Calculated properties

## SiAl2 (P-3m1), using the GaAl2 cell parameters
DFT-PBE results
remark: without LO-TO splitting
highest optical phonon frequency at Γ: 207 cm-1

## SnGeSi2O8 (Amm2)
rigid-ion Morse (force field) results
largest normal-mode wavenumber at the simulation cell's Brillouin-zone center: 992.9 cm-1
ΔE relative to the Pmmm configuration: 3.299 meV atom⁻¹

## lithium indium oxide (I4_1/amd), +1.2% biaxial strain parallel to (001)
DFT-PBEsol results
lowest zone-center optical phonon frequency (negative if imaginary): 138.8 cm-1
mean electronic dielectric constant ε_∞: 4.474
long-wavelength index of refraction (isotropic average): 2.115
extraordinary minus ordinary refractive index: -0.023

## molybdenum trioxide, free-standing 2D crystal, under an in-plane biaxial strain of +1%
DFT (LDA) results
electron affinity: 6.87 eV

## Nb2CN (P4/mmm), +2.25% shear, axes [110] and [001]
WC results
remark: doubtful: the differences between the cells may be largely numerical noise or rounding
electronic DOS in a window of about ±0.2 eV centered on the Fermi energy: 0.432 states/eV per atom

## intermetallic EuGaAl3 (I-4m2), +1% biaxial strain parallel to (001)
DFT-PBEsol results
cell volume per atom: 20.5 Å³ per atom

## yttrium gallium nitride YGaN2 (P3m1), +2.4% biaxial strain parallel to (0001)
DFT-PBEsol results
strain component in the direction normal to (0001): -3.039 %

## CuTlO2 (P4/mmm), at 12 GPa, started as P4mm
PBE+D4+U results
electronic DOS in a window of about ±0.2 eV centered on the Fermi energy: 0.298 states/eV per atom
mean Fermi speed: 5.914 10⁵ m/s

## Cd4SSeTe2 (P3m1), +1% uniaxial deformation along [0001]
WC results
remark: doubtful: the gap is so narrow that the bands may be crossed or inverted
calculated minimum vertical band gap: 0.016 eV

## ordered Si0.5Sn0.5 (Pm-3m)
DFT-PBE results
cell volume per atom: 21.3 Å³ per atom

## LiBiO3 (C2/c)
MACE-MPA-0 (machine-learned potential) results
cell volume per atom: 14.1 Å³ per atom

## TaNb2N3 (Cm), -2.4% biaxial strain in the (001) plane
DFT-PBE results
calculated E_g: 0.00 eV

## Th2S3-type titanium(III) oxide (Pnma), +1% biaxial strain parallel to (001)
GFN1-xTB (tight binding) results
cell volume per atom: 8.9 Å³ per atom
expt.: unstrained Ti2O3 (R-3c): volume = 10.44 Å³/atom (diffraction)

## MgSiN2 (R3m), on the lattice of MgGeN2
HSEsol results
calculated E_g: 2.21 eV
expt.: unstrained MgSiN2 (Pna21): band gap = 5.6 eV (X-ray emission and absorption)

## AgCuGeS3 (Cm)
DFT-PBE results
lowest zone-center optical phonon frequency (negative if imaginary): 41.36 cm-1

## vacancy-ordered double perovskite Rb2SnBr6 (Fm-3m), on the lattice of Rb2SnCl6
DFT-PBE results
remark: doubtful
static dielectric constant ε_0: 7.1